Formula & Space group & Case & Functional & Remark & Volume per atom [Å3/atom] & experimental value \\
\hline
TaMoS3Te & P3m1 & - & rVV10 & - & 21.1 & - \\
ordered HgS0.25Se0.75 & P3m1 & - & Stillinger-Weber (force field) & - & 27.3 & - \\
Al3Ni2Y & P6/mmm & - & PBEsol & - & 15.5 & - \\
ScGaAl2N4 & P3m1 & - & SCAN & - & 11.6 & - \\
ordered Mg0.5Cd0.5O & C2/c & - & PBEsol & - & 11.8 & - \\
V5Ge & Cmmm & at p = 15 GPa & PBEsol & - & 12.2 & - \\
YGaF6 & Fm-3m & - & MS-B86bl & - & 17.2 & - \\
AcCsSeTe & R3m & - & PBEsol & - & 40.7 & - \\
titanite-type CaGe2O5 & C2/c & -1% uniaxial strain along [010] & PBEsol & - & 11.4 & unstrained CaGe2O5 (P1): volume 11.28 Å³/atom (diffraction) \\
AuNi2 & I4/mmm & - & PBEsol & - & 12.7 & - \\
ordered Cs0.5Rb0.5SiH2 & P1 & - & PBEsol & - & 24.0 & - \\
kesterite-type CZTS & - & - & LDA & - & 18.9 & volume 20.02 Å³/atom (293 K, diffraction) \\
BaLaAuGa & F-43m & - & HSE06 & - & 29.8 & - \\
cobalt monosilicide (CoSi) & Pnma & under uniaxial strain of +0.5% in the [010] direction & optB86b-vdW & - & 11.6 & - \\
ordered Mg0.4Hg0.2Zn0.4Te & R3m & - & r²SCAN & - & 32.0 & - \\
Sc4SbTe4 & C2/m & -1% uniaxial strain along [001] & PET-MAD-S 1.6 (machine-learned potential) & - & 28.0 & - \\
Sn3Co2 & P-3m1 & - & PBEsol & - & 17.3 & - \\
NiCoIr2 & C2/m & - & HSE06 & - & 13.2 & - \\
BaSrF2 & R-3m & +1.5% biaxial strain in the (0001) plane & r2SCAN-L & - & 28.6 & - \\
Ba2Cr2OSe2F2 & I4/mmm & - & SevenNet-l3i5 (machine-learned potential) & not the ground state & 20.3 & - \\
defect chalcopyrite ZnGa2S4 & I-4 & - & PBEsol & - & 20.3 & - \\
ordered Mg0.2Cd0.2Hg0.6S & R3m & -4.5% biaxial strain parallel to (10-10) & PET-MAD-S 1.6 (machine-learned potential) & - & 24.2 & - \\
B2AsN & P-4m2 & at p = 2 GPa & LDA & - & 9.2 & - \\
VZrBr6 & P-31m & at p = 3 GPa & HSE06+D3(BJ) & - & 25.5 & - \\